{"compound": "monoclinic ZrW2O8", "space_group": "C2/m, no. 12", "method": "DFT (PBEsol)", "remark": "doubtful", "cell volume per atom [Å^3/atom]": 17.0, "lab value": "ZrW2O8 (P213): volume = 17.44 Å³/atom (diffraction)"}
{"compound": "In3Te", "space_group": "R-3m", "system": "(11-20) surface, 8.2 Å film", "method": "HSE03+SOC", "work function φ [eV]": 3.96}
{"compound": "Ca4InSb", "space_group": "P4/mmm", "system": "neutral In vacancy, 24-atom cell, from the pure elements", "method": "r²SCAN+D4", "remark": "doubtful: it includes the strain energy of another functional's geometry", "E_form [eV]": 3.01}
{"compound": "Mg2Al2S2Se3", "system": "neutral point defect V_Se (6-fold site) in a sheet, periodic cell with 36 atoms", "method": "r2SCAN meta-GGA", "ionisation energy [eV]": 3.12}
{"compound": "trigonal In2Al4P3Sb3", "space_group": "P3m1, no. 156", "method": "DFT (PBEsol)", "GH [GPa]": 28.42, "E_VRH [GPa]": 73.37, "C11 [GPa]": 98.68, "C12 [GPa]": 40.07, "C13 [GPa]": 32.61}
{"compound": "A15 V3Al", "system": "point defect Ge_Al, with 25% germanium", "method": "HISS", "mean density of states in a window of roughly ±0.4 eV centred on EF [states/eV per atom]": 0.473, "degree of spin polarisation around EF [%]": -33.16, "net magnetic moment of the simulation cell (spin only) [Bohr magnetons]": 7.62, "largest local magnetic moment (spin contribution) [Bohr magnetons]": 0.510}
{"compound": "monoclinic Hf4ZrC2N3", "space_group": "C2/m, no. 12", "method": "DFT (PBEsol)", "B0 [GPa]": 265}
{"compound": "(110)-oriented orthorhombic In2S3 surface", "space_group": "Imm2, no. 44", "system": "11.2 Å slab", "method": "HISS", "computed lowest direct bandgap [eV]": 3.300, "lab value": "bulk In2S3 (β, I41/amd): smallest direct gap = 2.03 eV (300 K, optical)"}